Calculations on Co4Zn3Sn [I4/mmm] with HSE06 hybrid DFT yield a compression modulus of 173 GPa.

With r2SCAN meta-GGA, we obtain for pyrochlore Ru2Lu2O7 an enthalpy of formation of -2.45 eV atom⁻¹.

With rVV10, we obtain for C6H18N8O6Se2 [P-1] a theoretical Eg (direct) of 2.423 eV.

With PET-OMAD-S (machine-learned potential), we obtain for PbSnZn2As2Sb2 [Ama2] an enthalpy of formation of 0.01 eV atom⁻¹.

In experiments on SnNi3 (Fm-3m), the volume is 13.37 Å³/atom (diffraction). With DFT (PBEsol), we obtain for SnNi3 [Pmmn] a mean atomic volume of 12.4 Å3/atom.

With r2SCAN meta-GGA, we obtain for NiCo4 [Immm] (ε_biax = +0.8% in the (100) plane) a mean atomic volume of 10.8 Å3/atom.

Calculations on CuRh [Pm-3m] with HSEsol yield a near-Fermi-level density of states (DOS, window half-width ≈ 0.2 eV) of 0.421 states/eV per atom, a degree of spin polarisation around EF of -67.35 % and a maximum local spin moment of 1.139 Bohr magnetons.

Calculations on SnMnCl6 [P312] with N12-SX (remark: not the ground state) yield a maximum local spin moment of 4.440 Bohr magnetons.

Calculations on GaIn5Sb6 [C222] with r2SCAN meta-GGA yield a lattice parameter a of 6.487 Å, a lattice constant b of 19.45 Å, a unit cell dimension c of 6.488 Å, a ρ of 5.575 g/cm³ and a mean NN distance of 2.771 Å.

Calculations on Ni2Co3 [P4/mmm] (ε_biax = +0.75% in the (110) plane) with HSE03 yield a theoretical energy gap of 0.00 eV.

With MS0, we obtain for SiGeC2 [P3m1] a hole effective mass mh* harmonically averaged over directions of 0.549 m₀.

Calculations on CdFe3 [Pm-3n] with PBEsol+SOC yield a total magnetic moment per atom of 1.87 μ_B/atom.